{"compound": "hexagonal UPt2Sn", "space_group": "P63/mmc", "method": "WC", "net spin moment [μ_B/atom]": 0.35}
{"compound": "monoclinic VPtSe3Te", "space_group": "Cm", "method": "rev-vdW-DF2", "net spin moment [μ_B/atom]": 0.14}
{"compound": "tetragonal NdScSb", "space_group": "I4/mmm", "method": "r2SCAN", "net spin moment [μ_B/atom]": 1.68}
{"compound": "hexagonal W3VSe8", "space_group": "P-6m2", "system": "-1.6% biaxial strain in the (10-10) plane", "method": "HSE06+D3(BJ)", "net spin moment [μ_B/atom]": 0.08}
{"compound": "monoclinic Pt3Fe2Co", "space_group": "Pm", "system": "on the lattice of Mn3Fe2Co", "method": "PBEsol", "net spin moment [μ_B/atom]": 0.73}
{"compound": "orthorhombic BaYb2NiO5", "space_group": "Immm", "system": "+0.75% uniaxial strain along [001]", "method": "r2SCAN", "remark": "4f moments left out", "net spin moment [μ_B/atom]": 0.22}
{"compound": "VMnFeGa", "space_group": "F-43m", "system": "+1.2% uniaxial strain along [111]", "method": "r2SCAN", "remark": "doubtful", "net spin moment [μ_B/atom]": 1.09, "expt.": "unstrained VMnFeGa (alloy, disordered L2_1-type Heusler, Fe/Mn mixed 50:50, Fm-3m): saturation moment per atom = 0.23 μB (5 K, isothermal magnetization)"}
{"compound": "FeCo5Pd", "space_group": "R3m", "system": "-0.8% uniaxial strain along [11-20]", "method": "PBEsol", "net spin moment [μ_B/atom]": 1.58}